HgI (I4/mmm, tetragonal) | rev-vdW-DF2 | volume 36 Å^3/atom [observed: volume 34.92 Å³/atom (150 K, diffraction)]
La3LuCo4Sn2 (Amm2) | r2SCAN (remark: doubtful: it relaxed to a cell whose proportions differ from the given one's by over 8%) | volume 22 Å^3/atom
ZnAg2SiSSe3 (P1, triclinic) | PET-OMAD-S (machine-learned potential) | volume 23 Å^3/atom
Ta2Hf3C3N2 (I4/mmm, tetragonal) | PBEsol | volume 11 Å^3/atom